Simulation summary

crystal & space group & theory & remark & net moment [μB/atom] & expt. \\
\hline
AlPdGd & #62 & DFT-r2SCAN & - & 0.0 & - \\
Mg3Fe4V6O24 & P-1 & r²SCAN+U & - & 0.0 & - \\
AlCu₂Se₃ & #9 & r²SCAN+rVV10 & - & 0.0 & - \\
Co₉YSi₄ & #140 & DFT-r2SCAN & - & 0.7 & saturation moment per atom 0.1143 μB (polycrystal, 2 K, magnetisation) \\
AlYbO₃ & #62 & DFT-r2SCAN & the magnetic order is undecided & 0.2 & saturation moment per atom 0.76 μB (2 K, angle-dependent magnetisation at 5 T) \\
Ba16FeSc7Mo8O48 & Fmmm & r²SCAN+U & - & 0.0 & - \\
Ni₂N & #123 & DFT-r2SCAN & - & 0.0 & - \\
Ag8In & I4/mmm & DFT-r2SCAN & - & 0.0 & - \\
Sn8Te7S & R3m & r²SCAN+rVV10 & - & 0.0 & - \\
pectolite (NaCa₂Si₃O₉H) & - & DFT-r2SCAN & - & 0.0 & - \\
Al₂Te₃ & #166 & r²SCAN+D4 & - & 0.0 & - \\
SnZnNi₂ & #225 & DFT-r2SCAN & - & 0.0 & - \\
Heusler InNi₂Sc & - & DFT-r2SCAN & - & 0.0 & - \\
Pb₃Pt₁₂Hf & #123 & DFT-r2SCAN & - & 0.0 & - \\
GaNi₅As₂ & #71 & DFT-r2SCAN & - & 0.0 & - \\
TaNb2Te6 & C2/m & optB86b-vdW & - & 0.0 & - \\
Sr4AuZn3 & Pmm2 & DFT-r2SCAN & - & 0.0 & - \\
IrSnO₄ & #65 & DFT-r2SCAN & - & 0.0 & - \\
SnVZr & #139 & DFT-r2SCAN & - & 0.0 & - \\
Au₄YSi₂ & #65 & DFT-r2SCAN & - & 0.0 & - \\
As₂TeSe₂ & #166 & optB86b-vdW & - & 0.0 & - \\
Zr8TaSi7O32 & I-4 & PBE0 & the magnetic order is undecided & 0.0 & - \\
ErWN2 & Pnma & DFT-r2SCAN & 4f moments left out & 0.0 & - \\
W₂V₃O₁₂ & #60 & DFT-r2SCAN & - & 0.2 & - \\
GaAu₂Mg & #194 & r²SCAN+rVV10 & - & 0.0 & - \\
CdIn2SnAs4 & I-42m & HSEsol & - & 0.0 & - \\
In₂AgAsSe₂ & #119 & DFT-r2SCAN & - & 0.0 & - \\
Y₄As₃ & #166 & DFT-r2SCAN & - & 0.0 & - \\
HgLi₂SiO₄ & #121 & r²SCAN+rVV10 & - & 0.0 & - \\
Gd2SnSe5 & Pbam & DFT-r2SCAN & the magnetic order is undecided & 0.0 & - \\
Mn7Fe & Im-3m & DFT-r2SCAN & - & 0.6 & - \\
orthorhombic InLaO₃ & #62 & DFT-HSE06 & - & 0.0 & - \\